compound & symmetry & case & functional & remark & result & expt. \\
\hline
cubic Tl2SiF6 & #225 & - & HSE06, of the electrons alone, at long wavelengths & - & double refraction 0.000; real part of the refractive index 1.530 & refractive index 1.546 (powder, at 589 nm, grain immersion in white light) \\
tetragonal NaLi2PdAu2 & #123 & - & r2SCAN meta-GGA & - & E_f -0.40 eV atom⁻¹ & - \\
NaTiSbO5 & Cc & - & r2SCAN meta-GGA & - & E_f -2.20 eV atom⁻¹ & - \\
orthorhombic ScZr & #51 & - & r2SCAN+rVV10, from the Fermi surface & - & mean plasma frequency 3.23 eV & - \\
cubic CsWF7 & #205 & - & r2SCAN, of the electrons alone, at long wavelengths & - & real part of the refractive index 1.500; double refraction 0.000 & - \\
BiGeTe & P4/nmm & - & r2SCAN meta-GGA & - & theoretical VBM–CBM gap 0.00 eV & - \\
SnAsI & P3m1 & - & r2SCAN+rVV10 & - & E_f -0.19 eV atom⁻¹ & - \\
Co2AlSi2 & P-3m1 & - & r2SCAN+rVV10 & - & E_f -0.46 eV atom⁻¹ & - \\
cubic TlAlO2 & #227 & - & HSE06 hybrid DFT & - & theoretical VBM–CBM gap 3.43 eV & - \\
cubic Cs2IrTlH6 & #225 & - & HSE06 hybrid DFT & - & theoretical minimum direct energy gap 2.91 eV; theoretical Eg (with SOC) 2.07 eV; ρ 6.47 g/cc; decomposition energy (negative if stable) 81 meV per atom & - \\
tetragonal Mg6SbPN2 & #123 & - & r2SCAN meta-GGA & - & ε(0) 33.8 & - \\
monoclinic Li4TmCuO4 & #12 & - & r2SCAN meta-GGA & 4f levels left out & theoretical minimum direct energy gap 3.96 eV & - \\
hexagonal K2NaZn3P3 & #187 & - & r2SCAN meta-GGA & - & E_f -0.56 eV atom⁻¹ & - \\
hexagonal MgAuSb & #186 & - & DFT (PBE) & - & cell volume per atom 23.4 A^3/atom & - \\
monoclinic TiO(SeO4) & #15 & - & r2SCAN+rVV10 & - & cell volume per atom 12.8 A^3/atom & - \\
orthorhombic KZnScTe3 & #65 & - & r2SCAN meta-GGA & - & ρ 4.55 g/cc; decomposition energy (negative if stable) 27 meV per atom; energy of cohesion 3.35 eV atom⁻¹ & - \\
KTaWN4 & I-4 & temperature: 300, bands: hse06, carriers: holes, doping: 19 & strained cells' stresses (r2SCAN) & - & longitudinal (P-wave) modulus fed into AMSET 51 GPa & - \\
tetragonal BaMgBi2 & #139 & - & r2SCAN+rVV10, for the best-conducting or the mean polarisation & - & first plasmon energy Ep (best-conducting or mean polarisation) 1.62 eV & - \\
tetragonal KIrAs & #129 & - & r2SCAN meta-GGA & - & magnetic moment 0.00 μB per atom & - \\
L21 Ru2VGa & - & - & r2SCAN meta-GGA & - & magnetic moment 0.00 μB per atom & - \\
tetragonal LaBeBO4 & #82 & - & HSE06 hybrid DFT & - & theoretical VBM–CBM gap 6.83 eV & - \\
rhombohedral LiDyIn2Cl6 & #146 & - & r2SCAN meta-GGA & - & cell volume per atom 27.2 A^3/atom & - \\
orthorhombic CdAs & #61 & - & r2SCAN+rVV10 & - & cell volume per atom 23.5 A^3/atom & - \\
monoclinic NiCr2Se2S2 & #12 & - & HSE06 hybrid DFT & - & theoretical VBM–CBM gap 1.31 eV & - \\
rhombohedral Ti2Si2N5 & #166 & - & r2SCAN+rVV10 & - & E_f -1.54 eV atom⁻¹ & - \\
orthorhombic PON & #59 & - & HSE06 hybrid DFT & - & theoretical VBM–CBM gap 4.33 eV & - \\
Gd2UO6 & Immm & - & derived from r2SCAN and from harmonic phonons (PBEsol) & - & volumetric heat capacity at 298 K (PBEsol, harmonic approximation) 2.58 MJ/(m³·K) & - \\
monoclinic Li5Ti3Ge2O5(BO3)5 & #11 & - & r2SCAN meta-GGA & - & E_f -2.56 eV atom⁻¹ & - \\
monoclinic Cu2GeS3 & #9 & - & HSE06 hybrid DFT & - & theoretical VBM–CBM gap 1.35 eV & band gap 1.59 eV (exciton photoluminescence) \\
rhombohedral NaLiCl2 & #166 & - & r2SCAN+rVV10 & - & magnetic moment 0.00 μB per atom & - \\
tetragonal Ca2Sn3Te5 & #139 & - & r2SCAN+rVV10 & - & E_f -0.93 eV atom⁻¹ & - \\
orthorhombic La2Ni2I & #40 & - & r2SCAN meta-GGA & - & E_f -0.79 eV atom⁻¹ & - \\